First-principles data

[r²SCAN] CuMg4PdPt2 (R-3m): C33 = 208.3 GPa, C44 = 27.35 GPa, Poisson's ratio νH in the Hill approximation = 0.379, longitudinal sound speed in the polycrystalline material = 4.114 km s⁻¹, aggregate shear-wave velocity VS = 1.813 km s⁻¹, ΘD (elastic) = 244.7 K
[r²SCAN] AsPSb2Ta4 (P-3m1), on the lattice of Hf4Sb2AsP: C33 = 133.9 GPa, C44 = 51.17 GPa, Poisson's ratio νH in the Hill approximation = 0.339, longitudinal sound speed in the polycrystalline material = 3.637 km s⁻¹, aggregate shear-wave velocity VS = 1.795 km s⁻¹, ΘD (elastic) = 217.1 K
[r²SCAN] CuNiAl (P3m1): C33 = 284.3 GPa, C44 = 64.08 GPa, Poisson's ratio νH in the Hill approximation = 0.312, longitudinal sound speed in the polycrystalline material = 5.859 km s⁻¹, aggregate shear-wave velocity VS = 3.061 km s⁻¹, ΘD (elastic) = 441.9 K
[r²SCAN] Zn2RhAl3 (R-3m), at 10 GPa: C33 = 302.1 GPa, C44 = 73.53 GPa, Poisson's ratio νH in the Hill approximation = 0.303, longitudinal sound speed in the polycrystalline material = 6.360 km s⁻¹, aggregate shear-wave velocity VS = 3.380 km s⁻¹, ΘD (elastic) = 464.0 K
[HSE06] LuAgO2 (P63/mmc): C33 = 282.2 GPa, C44 = 11.32 GPa, Poisson's ratio νH in the Hill approximation = 0.367
[r²SCAN] AgTe2Y (P-3m1): C33 = 84.70 GPa, C44 = 14.88 GPa, Poisson's ratio νH in the Hill approximation = 0.338, longitudinal sound speed in the polycrystalline material = 3.422 km s⁻¹, aggregate shear-wave velocity VS = 1.692 km s⁻¹, ΘD (elastic) = 184.3 K
[rVV10] S6Sn2V (R-3): C33 = 35.76 GPa, C44 = 10.50 GPa, Poisson's ratio νH in the Hill approximation = 0.285
[PBEsol] CuInNi2Sn4 (P-3m1), on the lattice of Ni2PdCuSn4: C33 = 189.3 GPa, C44 = 65.21 GPa, Poisson's ratio νH in the Hill approximation = 0.341, longitudinal sound speed in the polycrystalline material = 4.734 km s⁻¹, aggregate shear-wave velocity VS = 2.328 km s⁻¹, ΘD (elastic) = 298.0 K
[r²SCAN+D3(BJ)] NbS2Se2W (P-3m1): C33 = 61.35 GPa, C44 = 12.68 GPa, Poisson's ratio νH in the Hill approximation = 0.247
[LDA] alpha-tungsten carbide: C33 = 1032 GPa, C44 = 336.6 GPa, Poisson's ratio νH in the Hill approximation = 0.211, longitudinal sound speed in the polycrystalline material = 7.240 km s⁻¹, aggregate shear-wave velocity VS = 4.382 km s⁻¹, ΘD (elastic) = 665.9 K; vs observed: C33 972 GPa (single crystal, ultrasonic pulse-echo), C44 328 GPa (single crystal), Poisson's ratio 0.21 (ceramic), longitudinal speed of sound 7.18 km/s (ceramic, 98.5% dense, sound velocity measurement), transverse speed of sound 3980 m/s, Debye temperature 493 K (calorimetric)
[PBEsol] Au8Li (I4/mmm), on the lattice of Pt8Li: C33 = 332.4 GPa, C44 = 78.03 GPa, Poisson's ratio νH in the Hill approximation = 0.415, longitudinal sound speed in the polycrystalline material = 4.295 km s⁻¹, aggregate shear-wave velocity VS = 1.639 km s⁻¹, ΘD (elastic) = 226.5 K
[r²SCAN] HfSc3Zn4 (P4/mmm): C33 = 128.6 GPa, C44 = 79.66 GPa, Poisson's ratio νH in the Hill approximation = 0.264, longitudinal sound speed in the polycrystalline material = 4.937 km s⁻¹, aggregate shear-wave velocity VS = 2.795 km s⁻¹, ΘD (elastic) = 351.6 K
[PBEsol] HfMgN2 (P3m1): C33 = 370.0 GPa, C44 = 24.71 GPa, Poisson's ratio νH in the Hill approximation = 0.338, longitudinal sound speed in the polycrystalline material = 5.905 km s⁻¹, aggregate shear-wave velocity VS = 2.921 km s⁻¹, ΘD (elastic) = 423.4 K
[r²SCAN] CdPt5Si (P4/mmm): C33 = 284.8 GPa, C44 = 60.49 GPa, Poisson's ratio νH in the Hill approximation = 0.361, longitudinal sound speed in the polycrystalline material = 4.243 km s⁻¹, aggregate shear-wave velocity VS = 1.980 km s⁻¹, ΘD (elastic) = 264.1 K
[PBEsol] Sc4RuNi (I422), at 4 GPa: C33 = 186.2 GPa, C44 = 12.77 GPa, Poisson's ratio νH in the Hill approximation = 0.397, longitudinal sound speed in the polycrystalline material = 5.262 km s⁻¹, aggregate shear-wave velocity VS = 2.174 km s⁻¹, ΘD (elastic) = 279.3 K
[HSE06+D3(BJ)] ZrS2 (zirconium(IV) sulfide) (P6_3mc): C33 = 52.83 GPa, C44 = 10.78 GPa, Poisson's ratio νH in the Hill approximation = 0.248